First-principles data

| formula | symmetry | case | theory | remark | result | observed |
|---|---|---|---|---|---|---|
| AlSb | F-43m | - | r2SCAN meta-GGA | - | direction-averaged optical dielectric constant 10.14 | electronic permittivity = 10.24 (300 K) |
| B1 caesium chloride | - | - | DFT (PBEsol) | - | direction-averaged optical dielectric constant 2.501; long-wavelength refractive index n∞ averaged over polarisation directions 1.581; extraordinary minus ordinary refractive index 0.000 | refractive index = 1.534 (rock-salt, at 589 nm, high-temperature phase); CsCl (Pm-3m): electronic permittivity = 2.6 (square of refractive index) |
| YCu2GaO4 | No. 164 | - | DFT (PBEsol) | doubtful | direction-averaged optical dielectric constant 5.702; long-wavelength refractive index n∞ averaged over polarisation directions 2.388 | - |
| boron nitride (BN) | No. 216 | at p = 4.5 GPa | r2SCAN+D3(BJ) | - | direction-averaged optical dielectric constant 4.436; long-wavelength refractive index n∞ averaged over polarisation directions 2.106; extraordinary minus ordinary refractive index 0.000 | BN (F-43m) at ambient pressure: electronic permittivity = 4.5; BN (cubic (zincblende), F-43m) at ambient pressure: refractive index = 2.117 (at 589 nm, 300 K); BN (hexagonal layered (hBN), P63/mmc) at ambient pressure: size of the birefringence = 0.9 (single crystal, at 250 nm, optically negative, imaging spectroscopic ellipsometry) |
| ZnTe | F-43m | -1% biaxial strain in the (001) plane | DFT (PBE) | doubtful | direction-averaged optical dielectric constant 9.027; long-wavelength refractive index n∞ averaged over polarisation directions 3.004 | unstrained ZnTe (F-43m): electronic permittivity = 7.28; unstrained ZnTe (cubic, F-43m): refractive index = 2.7 (at 10600 nm) |
| VCoSi | No. 216 | +1% (001) biaxial strain | DFT (PBEsol) | doubtful | direction-averaged optical dielectric constant 27.91; long-wavelength refractive index n∞ averaged over polarisation directions 5.283 | - |
| Ga3P2As | No. 44 | - | DFT (PBEsol) | doubtful | direction-averaged optical dielectric constant 11.50; long-wavelength refractive index n∞ averaged over polarisation directions 3.392 | - |
| 2H-tin(IV) sulfide | - | +3% (0001) biaxial strain | PBE+D3(BJ) | doubtful | direction-averaged optical dielectric constant 8.792 | unstrained SnS2 (P-3m1): electronic permittivity = 7.6 (in the basal plane) |
| ordered W0.5Mo0.5Se2 | No. 187 | +2.4% equibiaxial strain in (0001), other strain components zero | PBE+D3(BJ) | doubtful | direction-averaged optical dielectric constant 13.79; long-wavelength refractive index n∞ averaged over polarisation directions 3.714 | - |
| HfTiO4 | I-4m2 | at 10 GPa | DFT (PBE) | - | direction-averaged optical dielectric constant 5.363; long-wavelength refractive index n∞ averaged over polarisation directions 2.316; extraordinary minus ordinary refractive index -0.157 | HfTiO4 (orthorhombic, Pbcn): refractive index = 2.08 (film, at 550 nm, as deposited, XPS Hf:Ti 0.48:0.52) |
| caesium cadmium chloride (CsCdCl3) | No. 160 | at the lattice parameters of CsGeCl3 | DFT (PBE) | - | direction-averaged optical dielectric constant 3.451; long-wavelength refractive index n∞ averaged over polarisation directions 1.858; extraordinary minus ordinary refractive index 0.000 | unstrained CsCdCl3 (P63/mmc): refractive index = 1.737 (at 589 nm, in the basal plane, grain immersion in white light) |
| antifluorite dicalcium germanide | - | +1.5% (001) biaxial strain | DFT (PBE) | doubtful | direction-averaged optical dielectric constant 12.41 | - |
| rhombohedral perovskite caesium germanium chloride | - | uniaxial [1-100] strain of +0.75% | DFT (PBE) | doubtful | direction-averaged optical dielectric constant 3.675; long-wavelength refractive index n∞ averaged over polarisation directions 1.917 | - |
| GaInN2 | R-3m | - | DFT (PBEsol) | doubtful | direction-averaged optical dielectric constant 9.614 | - |
| GeHfO4 | No. 186 | - | DFT (PBEsol) | - | direction-averaged optical dielectric constant 2.319; long-wavelength refractive index n∞ averaged over polarisation directions 1.523; extraordinary minus ordinary refractive index 0.002 | - |
| Rb2Ni3S4 | No. 69 | - | DFT (PBEsol) | doubtful | direction-averaged optical dielectric constant 7.285; long-wavelength refractive index n∞ averaged over polarisation directions 2.699 | - |